Computed values

We ran DFT (PBE) on yttrium lutetium oxide (YLuO3) [R-3c, No. 167] (remark: without LO-TO splitting) and found that its highest phonon wavenumber at q = 0 (without LO–TO splitting) is 626 cm⁻¹.

We ran DFT-LDA on B2 AlRu [Pm-3m, No. 221] ([111] axis strained uniaxially by -1%) (remark: without LO-TO splitting) and found that its highest phonon wavenumber at q = 0 (without LO–TO splitting) is 337 cm⁻¹.

When aluminum nitride (AlN) [P63/mmc, No. 194] is calculated with PBEsol+D3 (remark: without LO-TO splitting), the highest phonon wavenumber at q = 0 (without LO–TO splitting) is 796 cm⁻¹. In the lab, AlN (F-43m) shows a highest zone-centre phonon of 646 cm⁻¹ (film, infrared spectroscopic ellipsometry).

When MgZnO2 [P3m1] is calculated with MACE-MPA-0 (machine-learned potential) (remark: without LO-TO splitting), the highest phonon wavenumber at q = 0 (without LO–TO splitting) is 507 cm⁻¹.

We ran DFT-LDA on Ge3Si [P-6m2] (remark: without LO-TO splitting) and found that its highest phonon wavenumber at q = 0 (without LO–TO splitting) is 464 cm⁻¹.

When indium oxide (In2O) [Pn-3m, No. 224] is calculated with revPBE (remark: without LO-TO splitting), the highest phonon wavenumber at q = 0 (without LO–TO splitting) is 229 cm⁻¹.

We ran PET-OMat-S (machine-learned potential) on tungsten molybdenum silicide (WMoSi4) [P2, No. 3] (remark: without LO-TO splitting) and found that its highest phonon wavenumber at q = 0 (without LO–TO splitting) is 422 cm⁻¹.

When indium gallium phosphide (In4GaP5) [R3m, No. 160] is calculated with MACE-MPA-0 (machine-learned potential) (remark: without LO-TO splitting), the highest phonon wavenumber at q = 0 (without LO–TO splitting) is 337 cm⁻¹.

When orthorhombic SiS2 [Ibam] is calculated with r2SCAN+D3(BJ) (remark: without LO-TO splitting), the highest phonon wavenumber at q = 0 (without LO–TO splitting) is 626 cm⁻¹. Experimentally, it has a highest zone-centre phonon of 630 cm⁻¹ (bulk chain structure of edge-sharing tetrahedra, Raman).

We ran DFT (PBEsol) on theta-CuGa2 (-0.75% (001) biaxial strain) (remark: without LO-TO splitting) and found that its highest phonon wavenumber at q = 0 (without LO–TO splitting) is 244 cm⁻¹.

We ran rVV10 on Al2B2N3As [Pmm2, No. 25] (remark: without LO-TO splitting) and found that its highest phonon wavenumber at q = 0 (without LO–TO splitting) is 1105 cm⁻¹.

When Ag3Cl2Br [Immm] is calculated with PET-OMat-S (machine-learned potential) (remark: without LO-TO splitting), the highest phonon wavenumber at q = 0 (without LO–TO splitting) is 153 cm⁻¹.

When lanthanum scandium oxide (LaScO3) [P3m1, No. 156] (in the LaYO3 lattice) is calculated with DFT (PBE) (remark: without LO-TO splitting), the highest phonon wavenumber at q = 0 (without LO–TO splitting) is 582 cm⁻¹.

When wurtzite AlP (uniaxially strained by +2% along [1-100], zero transverse strain) is calculated with PET-OMAD-S (machine-learned potential) (remark: without LO-TO splitting), the highest phonon wavenumber at q = 0 (without LO–TO splitting) is 422 cm⁻¹.

We ran SevenNet-0 (machine-learned potential) on strontium aluminum hafnium oxide (SrAl2HfO6) [R32, No. 155] (remark: without LO-TO splitting) and found that its highest phonon wavenumber at q = 0 (without LO–TO splitting) is 788 cm⁻¹.

We ran GFN1-xTB (tight binding) on hexagonal GaP (+4.5% (11-20) biaxial strain, out-of-plane dimension fixed) (remark: without LO-TO splitting) and found that its highest phonon wavenumber at q = 0 (without LO–TO splitting) is 275 cm⁻¹. As measured, unstrained GaP (zinc blende, F-43m) has a highest zone-centre phonon of 367 cm⁻¹ (Raman spectroscopy).

When the Ru-Ni-Al compound RuNi2Al6 [P-3m1, No. 164] is calculated with PET-OMat-S (machine-learned potential) (remark: without LO-TO splitting), the highest phonon wavenumber at q = 0 (without LO–TO splitting) is 307 cm⁻¹.

When SnSiO4 [Cmmm, No. 65] (in the GeSiO4 lattice) is calculated with DFT (PBE) (remark: without LO-TO splitting), the highest phonon wavenumber at q = 0 (without LO–TO splitting) is 987 cm⁻¹.

We ran r2SCAN+rVV10 on niobium telluride (NbTe2) [P63/mmc, No. 194] (remark: without LO-TO splitting) and found that its highest phonon wavenumber at q = 0 (without LO–TO splitting) is 258 cm⁻¹. In the lab, NbTe2 (monoclinic distorted 1T, C2/m) shows a highest zone-centre phonon of 254.1 cm⁻¹ (Raman spectroscopy).

We ran DFT (PBEsol) on tetragonal SrC2 [I4/mmm, No. 139] (remark: without LO-TO splitting) and found that its highest phonon wavenumber at q = 0 (without LO–TO splitting) is 1861 cm⁻¹. Experimentally, it has a highest zone-centre phonon of 1850 cm⁻¹ (powder).

When rubidium zirconium fluoride (Rb2ZrF6) [P-3m1, No. 164] is calculated with DFT (PBE) (remark: without LO-TO splitting), the highest phonon wavenumber at q = 0 (without LO–TO splitting) is 554 cm⁻¹.

We ran PET-OMat-S (machine-learned potential) on Na2FeO4 [Cmcm] (remark: without LO-TO splitting) and found that its highest phonon wavenumber at q = 0 (without LO–TO splitting) is 859 cm⁻¹.

When InF3 [R-3c] (at 10 GPa) is calculated with r2SCAN meta-GGA (remark: without LO-TO splitting), the highest phonon wavenumber at q = 0 (without LO–TO splitting) is 617 cm⁻¹.

We ran rSCAN on rock-salt PbS (at 3 gigapascals) (remark: without LO-TO splitting) and found that its highest phonon wavenumber at q = 0 (without LO–TO splitting) is 98 cm⁻¹. In experiments on PbS (Fm-3m) at ambient pressure, the highest zone-centre phonon is 65 cm⁻¹ (at 300 K).